DFT results

Compound	Symmetry	Theory	Formation energy from the elements [eV atom⁻¹]	measured
cotunnite-type SrH2	-	DFT (PBEsol)	-0.6	formation enthalpy -180.3 kJ/mol (298 K)
monoclinic B2S3	P2_1/c, No. 14	vdW-DF3-opt2	-0.4	formation enthalpy -60.3 kcal/mol (298.15 K, crystalline)
osmium oxide (OsO4)	C2/c, No. 15	SCAN	-1.0	formation enthalpy -93.6 kcal/mol (298 K)
alpha-K2Hg3Sn2S8	-	optB86b-vdW	-0.6	-
gamma-TiAl	-	BEEF-vdW	-0.4	formation enthalpy -72.7 kJ/mol
Cr3Ir	Pm-3n	HSE06 hybrid DFT	0.1	-
ZnB12O14(OH)10	P2_1/c, No. 14	RPBE	-1.8	-
YNi2B2C	I4/mmm	vdW-DF3-opt2	-0.6	-
pretulite (ScPO4)	-	HSEsol	-3.2	-
W18O49	P2/m	BLYP	-2.3	formation enthalpy -13800 kJ/mol (monoclinic)
cesium cerium cadmium selenide (CsCeCdSe3)	Cmcm, No. 63	RPBE	-1.3	-
Li2PbGeS4	I-42m, No. 121	r2SCAN, corrected for spin-orbit coupling	-0.9	-
chalcopyrite LiInTe2	-	PBE+D3	-0.6	-
cooperite (PtS)	-	r2SCAN+D3	-0.5	formation enthalpy -81.6 kJ/mol, or -0.423 eV/atom (cooperite)
K2Ce(PO4)2	I4_1/amd, No. 141	vdW-DF2	-2.7	-
alpha-Sr3(PO4)2	R-3m, No. 166	vdW-DF2	-3.1	formation enthalpy -985.4 kcal/mol, or -3.287 eV/atom (298 K)
full-Heusler Co2FeGa	-	vdW-DF2	-0.1	formation enthalpy -103 kJ/mol (give or take 0.027, at 298 K, by direct synthesis calorimetry)
sodium titanium oxide (Na2Ti3O7)	P2_1/m, No. 11	B3LYP	-3.1	formation enthalpy -3489.5 kJ/mol (298 K)
D88 Zr5Si3	-	SCAN	-0.9	formation enthalpy -0.7952 eV/atom (298 K)
La-Ni compound La3Ni	Pnma, No. 62	MACE-MPA-0 (a learned potential that was trained on PBE), at its own relaxed structure and not DFT's	-0.2	formation enthalpy -52.1 kJ/mol
NaCeP2Se6	P2_1/c, No. 14	RPBE	-0.7	-
KYbSiS4	P2_1, No. 4	PBE0	-1.5	-
TiRh	P4/mmm	r2SCAN+D3	-0.8	TiRh (phase not stated): formation enthalpy -143 kJ/mol, or -0.741 eV/atom (calorimetry at 1400 K, high-temperature mixing calorimetry)
alunite (KAl3(SO4)2(OH)6)	-	revPBE+D3	-1.8	formation enthalpy -5169.8 kJ/mol (alunite, 298 K, synthetic, almost stoichiometric)
L12 FeNi3	Pm-3m	HSE06+D3	-0.2	-
L21 Ni2MnGa	-	revPBE+D3	-0.3	formation enthalpy -119 kJ/mol, or -0.309 eV per atom (give or take 0.04, by high-temperature direct reaction calorimetry)
orthorhombic PtSi	Pnma	r2SCAN, corrected for spin-orbit coupling	-0.7	formation enthalpy -120 kJ/mol, or -0.62 eV/atom (298.15 K)
CsCl-type PdAl	-	r2SCANh	-1.0	PdAl (phase not stated): formation enthalpy -180 kJ/mol
rubidium copper zirconium selenide (RbCuZrSe3)	Cmcm, No. 63	B3LYP	-1.3	-
ferruccite (NaBF4)	-	B3LYP	-3.2	formation enthalpy -1843.5 kJ/mol (298 K)
gamma-CuTi-type ZrAg	-	DFT (PBE)	-0.1	-
tungsten boride (WB4)	P6_3/mmc, No. 194	BLYP	-0.2	-